With DFT-r2SCAN, we obtain for the (11-1) facet of MgIrO4 [P21/c, monoclinic] a surface energy σ of 1.0 J m⁻².

Calculations on SiNCl [Pca21] with DD-r2SCANH yield an Eg^dir − Eg (DD-r2SCANH) of 0.00 eV.

Calculations on orthorhombic BiCrO3 with r2SCAN+U yield a magnetization M of 0.0 μB per atom. Measurements on BiCrO3 (C2/c) find a saturation moment per atom of 0.01 μB (in a saturating field, approximate weak net moment of antiferromagnet, below 120 K).

Calculations on Y2SeS2 [Immm] with HSE06 with spin-orbit coupling yield a signed inversion gap at the HSE06 level (positive if normal, negative if inverted) of 3.07 eV, a bandgap calculated using HSE06 with SOC of 2.61 eV and a HSE06 topological band gap of 0.00 eV.

With DFT-r2SCAN, we obtain for Sc5Si3 [P63/mcm, hexagonal] a r2SCAN resistivity of a square wire of width 8 nm at 300 K, including any spin-orbit correction of 122.7 μΩ-cm, a r2SCAN Drude scattering time τ of electrons at 300 K, including any SOC correction of 15.3 fs, a Ziman resistivity ρe-ph at T = 77 K (r²SCAN plus SOC correction, if any) of 12.65 μΩ-cm, a bare plasma frequency from the r2SCAN functional, after any correction for spin-orbit effects of 1.84 eV, a phonon-limited temperature coefficient of resistivity α (300 K) of 0.380 % per K and a resistivity along the most resistive direction divided by that along the least resistive (r²SCAN, any spin-orbit correction included) of 1.24.

With DFT-r2SCAN, we obtain for URuSi [Pnma, orthorhombic] a TDDFT absorption depth at 30.4 nm of 17.1 nm, a TDDFT absorption depth at 58.4 nm of 8.9 nm, a TDDFT reflectance at 30.4 nm of 1.56 % and a TDDFT reflectance at 58.4 nm of 10.3 %.

Calculations on LiNd2S3 [Immm, orthorhombic] with r2SCAN, for the best-conducting or the mean polarisation yield a ħω_p of the lowest plasmon (most conductive polarisation or polarisation average) of 1.83 eV.

Calculations on Cu2CdSiSe4 [P-42m, tetragonal] with DFT-r2SCAN yield a mean atomic volume of 23 Å³/atom.

With r2SCAN+rVV10, we obtain for Ag3Te2S [Cmcm] a mean atomic volume of 26 Å³/atom.

With DFT-r2SCAN, we obtain for CaCu2SiTeSe3 [Cm, monoclinic] a magnetization M of 0.0 μB per atom.

Calculations on ThNF [R-3m, rhombohedral] with DFT-HSE06 yield a theoretical direct band gap of 3.29 eV. In the lab, it shows a band gap of 3.0 eV (approximate experimental value).

Calculations on Sr4SeS3 [C2/m, monoclinic] with r2SCAN+rVV10 yield a G-modulus of 35 GPa and a Young modulus of 85 GPa.

With anisotropic Eliashberg theory in PBEsol, we obtain for C40 NbSi2 [P6222] a Tc (aniso. Eliashberg) of 0.2 K. Experimentally, it has a superconducting temperature of 0.13 K.

Calculations on SrCaYBiO6 [P-1] with DFT-r2SCAN yield an ε_elec from r2SCAN of 4.17.

With r2SCAN+U, of the electrons alone, at long wavelengths, we obtain for Cu4Mo5O17 [P-1, triclinic] a birefringence of 0.224 and a n of 2.582.

Calculations on CsNbSBr4 [C2] with DFT-r2SCAN yield an ion-clamped dielectric constant of 3.70, a min. optical phonon freq. (Γ point) of 38 1/cm and a wavenumber of the highest vibrational mode at the Brillouin zone center with TO–LO splitting of 544 1/cm.